With r2SCAN, at 300 K with vibrations, we obtain for Cs2NaFeF6 (space group No. 225) a volume at 300 K with vibrations by r2SCAN of 17.06 Å³ per atom. Measurements on it find a volume of 16.68 Å³/atom (diffraction).
With r2SCAN, at 300 K with vibrations, we obtain for Mg4CdS5 (space group Cmc21) a volume at 300 K with vibrations by r2SCAN of 23.37 Å³ per atom.
With r2SCAN, at 300 K with vibrations, we obtain for MgPt3O6 (space group No. 65) a volume at 300 K with vibrations by r2SCAN of 11.32 Å³ per atom.